When the (101) surface plane of scheelite NbLaO₄ (14.6 Å thick) is calculated with HSE06, the calculated minimum direct band gap is 5.412 eV. Measurements on NbLaO4 (C2/c) find an optical gap of 4.35 eV (from a fit that allows for excitons, at an unstated temperature, by diffuse reflectance, on a powder).
We ran PBEsol on the (001) surface plane of orthorhombic Sb₂O₃ [No. 56] (10.8 Å thick) and found that its calculated minimum direct band gap is 2.027 eV. In experiments on bulk Sb2O3 (orthorhombic, Pccn), the optical gap is 3.3 eV.
We ran HISS on a two-dimensional crystal of Ti₂Zr₃S₁₀ [No. 12] (N = 2 layers) and found that its calculated minimum direct band gap is 1.797 eV and its directional harmonic mean hole mass ⟨1/mh*⟩⁻¹ is 0.281 m0.
When the (010) surface plane of ZrKSe₂F [No. 11] (5.7 Å thick) is calculated with HSE06, the calculated minimum direct band gap is 1.579 eV.
We ran HSE06 on Ge₄SeTe₃ [No. 13] and found that its calculated minimum direct band gap is 0.752 eV.
We ran PBEsol on the (110) surface plane of SiGe [No. 69] (12.7 Å thick hydrogen-passivated film) and found that its calculated minimum direct band gap is 0.842 eV.
When the (11-20) surface of RbNbCl6 [R-3m] (14.4 Å film) is calculated with PBEsol, the calculated minimum direct band gap is 2.033 eV.
We ran HSE06 on the (11-20) surface plane of BaLiP [No. 194] (9.0 Å thick) and found that its calculated minimum direct band gap is 1.406 eV.
We ran HSE06 on the (100) surface plane of ZrNaRb₂OF₅ [No. 107] (6.1 Å thick) and found that its calculated minimum direct band gap is 5.725 eV.
When the (001) surface plane of GaCuOS [No. 14] (14.7 Å thick) is calculated with r2SCAN, the calculated minimum direct band gap is 1.017 eV.
When KBa2BiO5 [Immm] is calculated with HISS+SOC, the calculated minimum direct band gap is 3.841 eV.
We ran HSE06 on the (100) surface plane of SnCd₂SiP₄ [No. 82] (14.4 Å thick) and found that its calculated minimum direct band gap is 1.575 eV.